InSbSeTe$_2$, 2D slab, in-plane ε$_{xx}$ = ε$_{yy}$ = +3% by PET-MAD-S 1.6+D3(BJ) (machine-learned potential) -> E$_{strained}$ − E$_{unstrained}$ 14.68 meV atom⁻¹, average in-plane stress σ$_{2D}$ (+ tensile, − compressive) 2.427 N/m
Co8CN (space group Fm-3m) by MACE-MPA-0 (machine-learned potential) -> Hill shear modulus 106.0 GPa, Young's modulus (Voigt–Reuss–Hill average) 270.4 GPa, single-crystal elastic constant C11 390.1 GPa, single-crystal elastic constant C12 105.3 GPa, single-crystal elastic constant C44 86.93 GPa, Poisson's ratio (Hill) 0.275
Ta$_5$Al$_2$C$_3$ (space group R-3m), (0001) in-plane biaxial strain of -2% by r²SCAN -> average volume per atom 13.3 Å^3/atom
Al$_3$As$_2$Sb (space group I-4m2), in the unit cell of Ga$_3$As$_2$Sb by PET-MAD-S 1.6 (machine-learned potential) -> single-crystal elastic constant C44 46.92 GPa, Poisson's ratio (Hill) 0.266, longitudinal wave velocity of the polycrystalline aggregate 5.300 km/s, transverse sound velocity v$_t$ of the polycrystalline aggregate 2.992 km/s, elastic Debye temperature θ$_D$ 339.9 K
BiFe$_2$AlO$_6$ (space group R3), (0001) in-plane biaxial strain of -0.8% by SCAN -> electron effective mass 1.80 m_0
Sb2Se2Te, sheet, -1.5% biaxial strain in its plane by LAK -> E$_{strained}$ − E$_{unstrained}$ 3.938 meV atom⁻¹, average in-plane stress σ$_{2D}$ (+ tensile, − compressive) -1.381 N/m
PbSnS2 (space group P4/mmm), on the lattice of PbSnSe2 by PET-OMat-S (machine-learned potential) -> single-crystal elastic constant C44 18.34 GPa, Poisson's ratio (Hill) 0.234, longitudinal wave velocity of the polycrystalline aggregate 3.420 km/s, transverse sound velocity v$_t$ of the polycrystalline aggregate 2.015 km/s, elastic Debye temperature θ$_D$ 216.5 K
Sr$_2$PrMn$_3$O$_9$ (space group C2/c) by PBE+U -> unit-cell parameter a 9.566 angstrom, b lattice parameter 5.538 angstrom, lattice parameter c 13.34 angstrom, β angle of the conventional unit cell 90.10 °
BaZnO$_2$ (space group P3$_1$21), under biaxial strain of +1.5% in the (0001) plane, other dimensions fixed by revPBE+D3 -> theoretical minimum direct band gap 2.445 eV
Ge$_5$Si (space group Imm2), under biaxial strain of +1% in the (001) plane, other dimensions fixed by optB88-vdW -> E$_{strained}$ − E$_{unstrained}$ 2.010 meV atom⁻¹, direction-averaged in-plane stress σ$_{ip}$ (positive for tension) 1.384 GPa
InGaN2 (space group P-4m2) by GW (G0W0@PBEsol) -> theoretical minimum direct band gap 0.754 eV; vs measured: In0.5Ga0.5N (alloy, wurtzite, P63mc): band gap = 1.75 eV (film, 295 K, optical absorption)
ZrSi$_3$C$_2$Ge$_2$ (space group P3m1) by PBE (remark: doubtful: it includes the strain energy of another functional's geometry) -> formation energy from the elements 0.05 eV/atom
NbC (space group P63/mmc) by vdW-DF2 -> DOS near E$_F$ (about ±0.2 eV) 0.491 states/eV per atom, Fermi-surface average of v$_F$ 5.512 10⁵ m/s
AuGaTe2 (space group C2/m) by PBE -> average distance from the Te site to its 5 nearest neighbors 2.920 angstrom
InBiGaAlSb4 (space group Aem2), -3% biaxial strain in the (100) plane by PET-OMat-S (machine-learned potential) -> average volume per atom 34.7 Å^3/atom
WPtSe$_4$, 2D slab by PBE -> formation energy from the elements -0.21 eV/atom
PbCdSSe (space group R3m), under biaxial strain of +3% in the (0001) plane, other dimensions fixed by rev-vdW-DF2 -> m$_h$* (harmonic average over directions) 0.567 m_0, E$_{strained}$ − E$_{unstrained}$ 14.59 meV atom⁻¹, direction-averaged in-plane stress σ$_{ip}$ (positive for tension) 3.002 GPa
alpha-AlPO$_4$ by rSCAN -> theoretical energy gap 6.53 eV; vs measured: AlPO4 (phase not stated): optical gap = 8.1 eV
LaCo$_2$GeSi (space group I4mm), (110) in-plane biaxial strain of -1.5% by PBEsol -> DOS near E$_F$ (about ±0.2 eV) 0.804 states/eV per atom, E$_{strained}$ − E$_{unstrained}$ 5.673 meV atom⁻¹, direction-averaged in-plane stress σ$_{ip}$ (positive for tension) -3.479 GPa
PbZnSSe (space group P3m1), at 4 GPa by PET-OMat-S (machine-learned potential) -> average volume per atom 26.6 Å^3/atom
Li$_8$TiGeO$_8$ (space group Amm2), in the unit cell of Li$_8$SiGeO$_8$ by PBE -> average nearest-neighbour interatomic distance 1.853 angstrom, average distance from the Ti site to its 4 nearest neighbors 1.826 angstrom
Ga6PAs5 (space group P3m1), +1.2% biaxial strain in the (10-10) plane by r²SCAN -> theoretical energy gap 0.86 eV
wurtzite-derived MgGeN$_2$, (100) in-plane biaxial strain of +3% by HSE06@PBE -> theoretical minimum direct band gap 3.873 eV; vs measured: MgGeN2 (Pna21): band gap = 4.28 eV (film, optical transmittance)
GeSiO$_4$ (space group Cmmm), ε_[100] = -0.8%, uniaxial by revPBE+D3(BJ) -> theoretical minimum direct band gap 3.148 eV
h-BN, ε_[0001] = +2%, uniaxial by optB88-vdW -> average volume per atom 9.2 Å^3/atom; vs measured: unstrained BN (P63/mmc): volume = 9.04 Å³/atom (diffraction)
Cs2LiGaH4F2 (space group C2/m), -1% uniaxial strain along [001] by LDA -> average volume per atom 14.5 Å^3/atom
Ru3O4 (space group Fd-3m), on the lattice of Fe3O4 by PBEsol -> average nearest-neighbour interatomic distance 1.939 angstrom, average distance from the Ru site to the atoms in its nearest-neighbour shell 1.976 angstrom
NaScMn$_4$As$_4$ (space group C2/m), (010) in-plane biaxial strain of -1% by PBE -> magnetization M 0.74 μB/atom
Cu$_2$AlGaO$_4$ (space group P-3m1) by PBE+U -> electron effective mass 0.44 m_0
KNaMnF$_5$ (space group C2/m) by PBE+U -> largest atomic spin magnetic moment 3.840 μ_B
LaYAl$_2$O$_6$ (space group P4/mmm) by r²SCAN (remark: doubtful) -> m$_h$* (harmonic average over directions) 0.863 m_0
hcp Al (space group P63/mmc) by r²SCAN -> DOS near E$_F$ (about ±0.2 eV) 0.378 states/eV per atom